Computed values

V2CrAl (#131)
functional: DFT-PBEsol
V/N: 13 Å³/atom

HfTiSe3 (#11)
functional: DFT-PBEsol
V/N: 21 Å³/atom

Y2CrFeIn (#51), 2 + 2 superlattice
functional: DFT-PBEsol
V/N: 20 Å³/atom

LaLuV2O8 (I-4m2), 1 + 1 superlattice
functional: DFT-r2SCAN
V/N: 14 Å³/atom

Pt2Mg3Ag3 (#166), 2 + 2 superlattice
functional: DFT-r2SCAN
V/N: 17 Å³/atom

KNaNb2O6 (#51), 2 + 2 superlattice
functional: DFT-PBEsol
V/N: 12 Å³/atom

PdPt2NiSiGe (#156), 2 + 2 superlattice
functional: MACE-MPA-0 (machine-learned potential)
V/N: 15 Å³/atom

cubic TaC
functional: PET-OMAD-S (machine-learned potential)
V/N: 11 Å³/atom
measured: volume 11.04 Å³/atom (diffraction)

HfZrCu2Ga2 (P-6m2), 2 + 2 superlattice
functional: DFT-HSE06
V/N: 16 Å³/atom

hcp Al (P63/mmc)
functional: DFT-r2SCAN
V/N: 16 Å³/atom
measured: Al (Fm-3m): volume 16.60 Å³/atom (diffraction)

Sc6Ru4FeCo (#51), 2 + 2 superlattice
functional: DFT-r2SCAN
remark: doubtful
V/N: 16 Å³/atom

BeGa2Te4 (I-4)
functional: DFT-r2SCAN
V/N: 29 Å³/atom

cubic BaPbO3
functional: SevenNet-l3i5 (machine-learned potential)
V/N: 17 Å³/atom
measured: BaPbO3 (C2/m): volume 15.47 Å³/atom (diffraction)

Y6Ru4ZnCd (#123), 1 + 1 superlattice
functional: DFT-PBEsol
V/N: 20 Å³/atom

CsCl-type ScPd
functional: SevenNet-l3i5 (machine-learned potential)
V/N: 18 Å³/atom
measured: volume 17.69 Å³/atom (diffraction)

Nb2S3 (#11)
functional: DFT-r2SCAN
V/N: 18 Å³/atom

Pd3Se (#63)
functional: DFT-PBEsol
V/N: 16 Å³/atom

Pt2Co (I4/mmm)
functional: EAM (force field)
V/N: 14 Å³/atom

HfGe (#62)
functional: DFT-r2SCAN
V/N: 18 Å³/atom

IrRhCo8 (#11), 2 + 2 superlattice
functional: PET-OMat-S (machine-learned potential)
V/N: 12 Å³/atom

BaSrMgZnSi2 (Pmm2), 1 + 1 superlattice
functional: PET-OMAD-S (machine-learned potential)
V/N: 25 Å³/atom

Sc2Zr3Ti3P4 (#31), 2 + 2 superlattice
functional: DFT-PBEsol
V/N: 17 Å³/atom

Pb3S2I2 (C2/m)
functional: DFT-r2SCAN
V/N: 36 Å³/atom

Mn2Cu5Ni5 (#26), 2 + 2 superlattice
functional: MACE-MPA-0 (machine-learned potential)
V/N: 12 Å³/atom